{"compound": "cubic InAlO3", "space_group": "Pm-3m", "system": "at p = 3 GPa", "method": "DFT-PBE", "unit-cell edge length a [Å]": 3.692, "D_calc [g/cc]": 6.261, "average distance from each atom to its closest neighbor [Å]": 1.999, "shortest In nearest-neighbour distance [Å]": 2.611, "maximum first-shell bond length around indium [Å]": 2.611, "change in cell volume [%]": -1.598}
{"compound": "h-boron nitride", "space_group": "P6_3/mmc", "system": "uniaxial strain ε = -1.6% along [1-100]", "method": "DFT-r2SCAN", "CBM effective mass [m0]": 0.54}
{"compound": "monoclinic TaPtS4", "space_group": "P2/m", "method": "r²SCAN+D3(BJ)", "shortest Ta nearest-neighbour distance [Å]": 2.431, "maximum first-shell bond length around tantalum [Å]": 2.477}
{"compound": "trigonal ScGaN2", "space_group": "P3m1", "method": "MACE-MPA-0 (machine-learned potential)", "V/N [Å³/atom]": 13.1}
{"compound": "monoclinic NbTi3O8", "space_group": "P2/m", "method": "DFT-r2SCAN", "V/N [Å³/atom]": 10.8}
{"compound": "rhombohedral NbSiC2", "space_group": "R3m", "method": "PET-OMat-S (machine-learned potential)", "Voigt–Reuss–Hill shear modulus [GPa]": 81.03, "Hill Young's modulus E_H [GPa]": 211.9, "single-crystal elastic constant C11 [GPa]": 326.9, "single-crystal elastic constant C12 [GPa]": 108.2, "single-crystal elastic constant C13 [GPa]": 101.1, "single-crystal elastic constant C33 [GPa]": 383.3}
{"compound": "monoclinic MnFeCo2", "space_group": "P2/m", "system": "uniaxial strain ε = +1% along [100]", "method": "DFT-PBE", "magnetic moment per atom [μ_B/atom]": 2.17}
{"compound": "cubic Sn3PbS4", "space_group": "Pm-3m", "system": "fixed Sn3PbSe4 cell", "method": "DFT-PBEsol", "average distance from each atom to its closest neighbor [Å]": 2.992, "average nearest-neighbor distance at the 6-coordinate S site [Å]": 2.992}
{"compound": "Zr3TiS8", "system": "sheet, on the lattice of HfZr3S8", "method": "DFT-HSE06", "calculated minimum direct band gap [eV]": 1.717}
{"compound": "tetragonal Eu6Pd6Si17", "space_group": "I-42m", "method": "PBE+U", "V/N [Å³/atom]": 20.1}
{"compound": "tetragonal SbVO4", "space_group": "I4_1md", "method": "DFT-r2SCAN", "calculated gap between occupied and unoccupied bands at the sampled k-points (may overestimate the band gap, reported as 0 below 0.1 eV) [eV]": 0.00}
{"compound": "ZnGeSi2N4", "space_group": "I-4", "system": "-1% uniaxial strain along [001]", "method": "optB88-vdW", "remark": "doubtful", "D(E) averaged from about 0.2 eV below to about 0.2 eV above E_F [states/eV per atom]": 0.060}
{"compound": "In6N5P", "space_group": "P3m1", "system": "+0.8% biaxial strain in the (0001) plane", "method": "DFT-r2SCAN", "ε_zz (z normal to the (0001) plane) [%]": -0.609}
{"compound": "gamma-lithium orthoarsenate", "method": "mBJ", "calculated E_gap [eV]": 6.55}
{"compound": "AgTiS2", "space_group": "C2/m", "method": "DFT-PBE", "remark": "doubtful: it includes the strain energy of another functional's geometry", "ΔE_f [eV atom⁻¹]": -0.96}
{"compound": "CuInSe2", "space_group": "Amm2", "method": "DFT-PBEsol", "ΔE_f [eV atom⁻¹]": -0.31, "experimental value": "CuInSe2 (I-42d): formation enthalpy = -200 kJ/mol"}
{"compound": "tetragonal TiNb3CN3", "space_group": "P4/mmm", "system": "+2% equibiaxial strain in (001), other strain components zero", "method": "DFT-r2SCAN", "average in-plane stress (σ_xx + σ_yy)/2 (tensile > 0) [GPa]": 13.13}
{"compound": "sulphotsumoite (Bi3Te2S)", "system": "-2.4% isotropic strain within the (0001) plane", "method": "PBE+D3(BJ)", "energy relative to the unstrained structure [meV atom⁻¹]": 8.284, "average in-plane stress (σ_xx + σ_yy)/2 (tensile > 0) [GPa]": -1.811}
{"compound": "cubic MnZr2Al", "space_group": "Fm-3m", "method": "PET-OMat-S (machine-learned potential)", "remark": "without LO-TO splitting", "highest optical phonon frequency at Γ [cm-1]": 307}
{"compound": "monoclinic Co4HfZrSi4", "space_group": "C2/m", "system": "-0.75% isotropic strain within the (100) plane", "method": "DFT-PBE", "D(E) averaged from about 0.2 eV below to about 0.2 eV above E_F [states/eV per atom]": 0.514, "energy relative to the unstrained structure [meV atom⁻¹]": 1.614, "average in-plane stress (σ_xx + σ_yy)/2 (tensile > 0) [GPa]": -2.654}
{"compound": "B2NP", "space_group": "P3m1", "system": "+1% biaxial strain in the (11-20) plane", "method": "HSE06@PBE", "calculated E_gap [eV]": 1.22}
{"compound": "CsCl-type caesium auride", "method": "DFT-PBE", "unit-cell edge length a [Å]": 4.372, "D_calc [g/cc]": 6.556, "average distance from each atom to its closest neighbor [Å]": 3.786, "shortest Au nearest-neighbour distance [Å]": 3.786, "maximum first-shell bond length around gold [Å]": 3.786, "experimental value": "a = 4.262 Å (diffraction), density = 7.065 g/cm³ (CsCl type)"}
{"compound": "orthorhombic dibismuth triselenide (Bi2Se3)", "space_group": "Pnma", "system": "-3% isotropic strain within the (010) plane", "method": "HSEsol", "calculated minimum direct band gap [eV]": 1.149, "experimental value": "unstrained Bi2Se3 (tetradymite, R-3m): band gap = 0.27 eV (298 K)"}
{"compound": "tetragonal Ba2LiScO4", "space_group": "P4/mmm", "method": "SevenNet-0 (machine-learned potential)", "Voigt–Reuss–Hill shear modulus [GPa]": 38.57, "Hill Young's modulus E_H [GPa]": 97.16, "single-crystal elastic constant C11 [GPa]": 161.5, "single-crystal elastic constant C12 [GPa]": 41.86, "single-crystal elastic constant C13 [GPa]": 26.86, "single-crystal elastic constant C33 [GPa]": 107.5}